{"compound": "rock-salt KF", "system": "at 7.5 GPa", "method": "rSCAN", "remark": "doubtful", "reciprocal of the direction-averaged inverse hole effective mass [m_e]": 2.404}
{"compound": "Al2Ti", "space_group": "Fm-3m", "method": "PET-OMat-S (machine-learned potential)", "compression modulus [GPa]": 75}
{"compound": "Ge4InBi3Te10", "space_group": "Pm", "method": "r²SCAN0", "calculated energy band gap [eV]": 1.48}
{"compound": "Cs₂NbPAs", "space_group": "No. 71", "method": "PBE", "mean density of states in a window of roughly ±0.2 eV centred on E_F [states/eV per atom]": 1.437}
{"compound": "strontium cobalt tantalum oxide (Sr₄CoTaO₈)", "space_group": "No. 65", "method": "r²SCAN", "magnetization M [Bohr magnetons per atom]": 0.00}
{"compound": "scandium titanium tantalum oxide (ScTiTaO₆)", "space_group": "No. 102", "method": "MACE-MPA-0+D3(BJ) (machine-learned potential)", "isotropic shear modulus μ (Hill approximation) [GPa]": 95.20, "polycrystalline Young's modulus (Hill) [GPa]": 247.6, "elastic tensor component C11 [GPa]": 258.8, "elastic tensor component C12 [GPa]": 188.2, "elastic tensor component C13 [GPa]": 138.2, "elastic tensor component C33 [GPa]": 437.0}
{"compound": "barium zirconium telluride (BaZrTe₃)", "space_group": "No. 194", "method": "PBEsol", "mean atomic volume [A^3/atom]": 33.9}
{"compound": "Ta4Ru2C3N3", "space_group": "P-62m", "method": "PBEsol", "mean atomic volume [A^3/atom]": 10.5}
{"compound": "TaRu₂Ag intermetallic", "space_group": "No. 225", "method": "SevenNet-l3i5 (machine-learned potential)", "longitudinal wave velocity of the polycrystalline aggregate [km/s]": 4.703, "S-wave velocity of the polycrystalline material [km/s]": 1.724, "Debye temperature from elastic constants [K]": 231.6}
{"compound": "rutile HfO2", "space_group": "P42/mnm", "method": "LDA", "calculated energy band gap [eV]": 3.83, "expt.": "HfO2 (phase not stated): band gap 5.68 eV"}
{"compound": "zinc sulfide (ZnS)", "space_group": "No. 186", "system": "P63mc (form 1) before relaxation", "method": "PBEsol", "formation energy [eV atom⁻¹]": -0.81, "expt.": "ZnS (sphalerite, F-43m): formation enthalpy -205.98 kJ/mol (298.15 K)"}
{"compound": "Ca₄As₂S", "space_group": "No. 156", "method": "LDA", "mean atomic volume [A^3/atom]": 33.8}
{"compound": "GeS", "space_group": "No. 216", "method": "LDA", "formation energy [eV atom⁻¹]": 0.03, "expt.": "GeS (Pnma): formation enthalpy -69 kJ/mol (298 K)"}
{"compound": "Ga₂SeS", "system": "two-dimensional structure", "method": "LDA", "remark": "doubtful", "electron effective mass m* [m_e]": 0.44}
{"compound": "indium gallium telluride (In₃GaTe₄)", "space_group": "No. 97", "system": "ε_biax = +2.25% in the (001) plane, all other strains zero", "method": "PBEsol", "E(ε) − E(0) [meV/atom]": 5.149, "direction-averaged in-plane stress σ_ip (positive for tension) [GPa]": 1.202}
{"compound": "cubic BaZrO3", "space_group": "Pm-3m", "method": "LDA", "lowest q = 0 optical phonon frequency ν_opt (minus sign if imaginary) [cm⁻¹]": 101.0, "direction-averaged optical dielectric constant": 4.923, "long-wavelength refractive index n_∞ averaged over polarisation directions": 2.219, "birefringence (n_e − n_o)": 0.000, "expt.": "electronic permittivity 4"}
{"compound": "SnGeO4", "space_group": "Pmn21", "system": "+1.5% uniaxial strain along [100]", "method": "PBE", "electron effective mass m* [m_e]": 0.17}
{"compound": "hcp Cu", "system": "under biaxial strain of +1.6% in the (0001) plane", "method": "SevenNet-0 (machine-learned potential)", "remark": "without LO-TO splitting", "highest-frequency Γ mode without LO–TO splitting [cm⁻¹]": 241}
{"compound": "CoAgIr", "space_group": "Imm2", "method": "PBEsol", "formation energy [eV atom⁻¹]": 0.37}
{"compound": "Al₂AsBi", "space_group": "No. 156", "method": "PET-MAD-S 1.6 (machine-learned potential)", "formation energy [eV atom⁻¹]": -0.22}
{"compound": "monoclinic CoGe", "method": "PET-MAD-S 1.6 (machine-learned potential)", "mean atomic volume [A^3/atom]": 12.9}
{"compound": "GeO₂", "space_group": "No. 56", "system": "under biaxial strain of +3% in the (001) plane", "method": "PET-OMAD-S+D3(BJ) (machine-learned potential)", "E(ε) − E(0) [meV/atom]": 11.01, "direction-averaged in-plane stress σ_ip (positive for tension) [GPa]": 3.935}
{"compound": "Ta", "space_group": "No. 225", "method": "AM05", "mean density of states in a window of roughly ±0.2 eV centred on E_F [states/eV per atom]": 1.190, "mean magnitude of the group velocity on the Fermi surface [10⁵ m/s]": 5.748, "energy relative to bcc [meV/atom]": 265.8}
{"compound": "beta-tin Si", "space_group": "No. 141", "system": "-1.2% axial strain in the [110] direction", "method": "GFN1-xTB (tight binding)", "remark": "without LO-TO splitting", "highest-frequency Γ mode without LO–TO splitting [cm⁻¹]": 305, "expt.": "unstrained Si (diamond cubic, Fd-3m): highest zone-centre phonon 520 cm⁻¹ (single crystal, micro-Raman)"}
{"compound": "PdAuSn₈ intermetallic", "space_group": "No. 21", "system": "ε_biax = +2% in the (001) plane, all other strains zero", "method": "PBE", "remark": "doubtful", "E(ε) − E(0) [meV/atom]": 6.565}
{"compound": "magnesium iron vanadium oxide (Mg₂FeV₂O₈)", "space_group": "No. 64", "method": "r²SCAN", "maximum local spin moment [μB]": 3.620}
{"compound": "AgCuAl intermetallic", "space_group": "No. 12", "system": "under biaxial strain of +3% in the (001) plane", "method": "PBEsol", "remark": "doubtful", "E(ε) − E(0) [meV/atom]": 1.726}
{"compound": "MgMnCo₂Ag₂ intermetallic", "space_group": "No. 11", "system": "-0.75% axial strain in the [001] direction", "method": "PBEsol", "unit-cell parameter a [Å]": 5.312, "lattice constant b [Å]": 3.954, "c lattice constant [Å]": 7.986, "volumetric mass density [g/cm³]": 8.254, "average distance from each atom to its closest neighbor [Å]": 2.467, "minimum first-shell distance around Mg [Å]": 2.550}
{"compound": "yttrium tantalum oxide (YTaO₄)", "space_group": "No. 115", "system": "keeping the InTaO₄ lattice", "method": "GW (G0W0@PBE)", "calculated energy band gap [eV]": 3.91, "expt.": "unstrained YTaO4 (phase not stated): optical gap 5.0 eV (luminescence excitation spectrum)"}
{"compound": "Zr2TiPdSi4", "space_group": "Pm", "system": "+3% uniaxial strain along [001]", "method": "r²SCAN", "mean density of states in a window of roughly ±0.2 eV centred on E_F [states/eV per atom]": 0.379, "E(ε) − E(0) [meV/atom]": 3.650, "uniaxial stress (tension positive) [GPa]": 2.493}
{"compound": "Pb₁₁Bi intermetallic", "space_group": "No. 25", "system": "-1.6% axial strain in the [001] direction", "method": "PBEsol", "remark": "doubtful", "mean density of states in a window of roughly ±0.4 eV centred on E_F [states/eV per atom]": 0.465}
{"compound": "Fe₆Co₆PtNi intermetallic", "space_group": "No. 99", "system": "at 8 GPa", "method": "LDA", "mean density of states in a window of roughly ±0.4 eV centred on E_F [states/eV per atom]": 1.004, "spin polarization near the Fermi level [%]": -56.24, "maximum local spin moment [μB]": 2.663}